DFT results

Task: estimate the optB88-vdW result for YCoSi [P4/nmm].
Answer: electronic DOS in a window of about ±0.2 eV centered on the Fermi energy 0.873 states/eV per atom, spin polarization around the Fermi energy 27.23 % and maximum local spin moment 0.202 μB

Q: What does vdW-DF-cx give for CdCu$_{2}$SnTe$_{3}$Se [Cm]?
A: The electronic DOS in a window of about ±0.2 eV centered on the Fermi energy is 0.079 states/eV per atom.

Q: What does HSE06 give for ZnZr$_{3}$N$_{4}$ [I4/mmm] (on the lattice of MgZr3N4)?
A: The electronic DOS in a window of about ±0.2 eV centered on the Fermi energy is 0.206 states/eV per atom.

Task: estimate the revTPSS result for AlPbP [R3m].
Answer: electronic DOS in a window of about ±0.2 eV centered on the Fermi energy 0.422 states/eV per atom

Q: What does r2SCAN give for In$_{4}$LaY [F-43m]?
A: The electronic DOS in a window of about ±0.2 eV centered on the Fermi energy is 0.495 states/eV per atom, the direction-averaged ω$_{p}$ is 3.347 eV and the direction-averaged ρλ is 24.16 10⁻¹⁶ Ω m².

Q: What does r2SCAN give for BaMgCu$_{2}$P$_{2}$ [P-3m1]?
A: The electronic DOS in a window of about ±0.2 eV centered on the Fermi energy is 0.081 states/eV per atom.

Q: What does HSE12s give for Y4Ru3In [P4/mmm]?
A: The electronic DOS in a window of about ±0.2 eV centered on the Fermi energy is 0.442 states/eV per atom.

Task: estimate the r2SCAN+rVV10 result for AgNi [Pm-3m].
Answer: electronic DOS in a window of about ±0.2 eV centered on the Fermi energy 1.298 states/eV per atom, average Fermi velocity 2.342 10⁵ m/s, spin polarization around the Fermi energy -78.87 % and maximum local spin moment 0.315 μB

Task: estimate the WC result for TaRu$_{5}$Si$_{4}$ [P4/mmm] (+1.5% biaxial strain in the (110) plane).
Answer: electronic DOS in a window of about ±0.2 eV centered on the Fermi energy 0.400 states/eV per atom

Q: What does r2SCAN+rVV10 give for RuNi$_{3}$ [I4/mmm]?
A: The electronic DOS in a window of about ±0.2 eV centered on the Fermi energy is 1.405 states/eV per atom and the average Fermi velocity is 2.299 10⁵ m/s.

Q: What does AM05 give for AgAuO2 [Cmcm] (on the lattice of NaAuO2)?
A: The electronic DOS in a window of about ±0.2 eV centered on the Fermi energy is 0.070 states/eV per atom.

Q: What does rVV10 give for HfVSe$_{3}$Te [P3m1]?
A: The electronic DOS in a window of about ±0.2 eV centered on the Fermi energy is 0.549 states/eV per atom, the spin polarization around the Fermi energy is 67.75 %, the G$_{VRH}$ is 16.24 GPa, the Young's modulus (Voigt–Reuss–Hill average) is 42.41 GPa, the elastic constant C$_{11}$ is 70.60 GPa and the elastic constant C$_{12}$ is 33.87 GPa.

Task: estimate the HSE03 result for BaIn4Ge2Si [P4/mmm] (on the lattice of BaMg4Ge2Si).
Answer: electronic DOS in a window of about ±0.2 eV centered on the Fermi energy 0.585 states/eV per atom

Measurements on unstrained Ni3Fe (Pm-3m) find an ordered moment of 2.75 μB (for Fe, neutron diffraction).
Q: What does r2SCAN+rVV10 give for L12 Ni3Fe [Pm-3m] (-3% uniaxial strain along [110], other dimensions held)?
A: The electronic DOS in a window of about ±0.2 eV centered on the Fermi energy is 0.570 states/eV per atom, the average Fermi velocity is 3.933 10⁵ m/s, the spin polarization around the Fermi energy is -56.24 %, the maximum local spin moment is 3.159 μB, the strain energy per atom is 13.38 meV per atom and the uniaxial stress (tension positive) is -13.85 GPa.

Task: estimate the HSE03 result for BaCa [R-3m].
Answer: electronic DOS in a window of about ±0.2 eV centered on the Fermi energy 1.250 states/eV per atom and average Fermi velocity 2.756 10⁵ m/s

Task: estimate the PBEsol result for Zr$_{2}$CO [R-3m] (+1% uniaxial strain along [0001], other dimensions held).
Answer: electronic DOS in a window of about ±0.2 eV centered on the Fermi energy 0.299 states/eV per atom, average Fermi velocity 6.686 10⁵ m/s, direction-averaged ω$_{p}$ 5.909 eV, intraband plasma energy for polarisation parallel to the basal plane 6.715 eV, c-axis unscreened plasma energy 3.818 eV and direction-averaged ρλ 11.65 10⁻¹⁶ Ω m²

Q: What does PBEsol give for In2Si [C2/m]?
A: The electronic DOS in a window of about ±0.2 eV centered on the Fermi energy is 0.382 states/eV per atom.

Task: estimate the r2SCAN result for Y$_{4}$NS$_{3}$ [I4/mmm].
Answer: electronic DOS in a window of about ±0.2 eV centered on the Fermi energy 0.354 states/eV per atom

Q: What does rVV10 give for BiGa$_{3}$S$_{2}$Te$_{4}$ [R3m]?
A: The electronic DOS in a window of about ±0.2 eV centered on the Fermi energy is 0.384 states/eV per atom.

Task: estimate the PBEsol result for IrPt$_{3}$Rh$_{4}$ [R-3m] (at 4.5 GPa).
Answer: electronic DOS in a window of about ±0.2 eV centered on the Fermi energy 1.461 states/eV per atom

Task: estimate the HSE06 result for LiMgPtSn [F-43m].
Answer: electronic DOS in a window of about ±0.2 eV centered on the Fermi energy 0.232 states/eV per atom and average Fermi velocity 11.40 10⁵ m/s

Task: estimate the rSCAN result for TiZn$_{2}$Si [P4/mmm] (-1% biaxial strain in the (001) plane).
Answer: electronic DOS in a window of about ±0.2 eV centered on the Fermi energy 0.285 states/eV per atom, average Fermi velocity 6.505 10⁵ m/s, strain energy per atom 2.773 meV per atom and mean in-plane normal stress in the tension-positive convention -2.958 GPa

Q: What does HSE06 give for Cr$_{3}$B$_{4}$ [Immm]?
A: The electronic DOS in a window of about ±0.2 eV centered on the Fermi energy is 0.367 states/eV per atom.

Q: What does rev-vdW-DF2 give for Rh$_{3}$Pt [Cmmm]?
A: The electronic DOS in a window of about ±0.2 eV centered on the Fermi energy is 1.578 states/eV per atom, the average Fermi velocity is 3.977 10⁵ m/s and the energy difference ΔE with respect to the I4/mmm phase is 13.26 meV per atom.

Task: estimate the PBEsol result for Ba2AgCu [R3m].
Answer: electronic DOS in a window of about ±0.2 eV centered on the Fermi energy 0.678 states/eV per atom and average Fermi velocity 3.678 10⁵ m/s

Q: What does PBEsol give for LaAu$_{2}$ZnGa [I-4m2] (on the lattice of SrAu2ZnGa)?
A: The electronic DOS in a window of about ±0.2 eV centered on the Fermi energy is 0.644 states/eV per atom, the direction-averaged ω$_{p}$ is 5.129 eV, the intraband plasma energy for polarisation parallel to the basal plane is 5.568 eV, the c-axis unscreened plasma energy is 4.112 eV, the direction-averaged ρλ is 11.47 10⁻¹⁶ Ω m² and the ρ$_{0λ}$ within the basal plane is 9.474 10⁻¹⁶ Ω m².

Task: estimate the r2SCAN+rVV10 result for Ru$_{2}$GaAl [P4/mmm].
Answer: electronic DOS in a window of about ±0.2 eV centered on the Fermi energy 0.781 states/eV per atom and average Fermi velocity 4.751 10⁵ m/s

Task: estimate the rSCAN result for FeNi2Ge [Fm-3m].
Answer: electronic DOS in a window of about ±0.2 eV centered on the Fermi energy 0.575 states/eV per atom, average Fermi velocity 4.485 10⁵ m/s, spin polarization around the Fermi energy -29.14 % and maximum local spin moment 3.050 μB

Q: What does WC give for CaLa$_{2}$GeN [P4/mmm]?
A: The electronic DOS in a window of about ±0.2 eV centered on the Fermi energy is 0.475 states/eV per atom.

Task: estimate the PBEsol result for MnP-type PdSi (-3.6% uniaxial strain along [001], other dimensions held).
Answer: electronic DOS in a window of about ±0.2 eV centered on the Fermi energy 0.266 states/eV per atom, strain energy per atom 16.11 meV per atom and uniaxial stress (tension positive) -10.19 GPa

Q: What does HSE06 give for AgTaTe$_{3}$ [Cmcm]?
A: The electronic DOS in a window of about ±0.2 eV centered on the Fermi energy is 0.064 states/eV per atom.

Task: estimate the HISS result for BaSrGa$_{2}$Ge$_{2}$ [P4mm].
Answer: electronic DOS in a window of about ±0.2 eV centered on the Fermi energy 0.264 states/eV per atom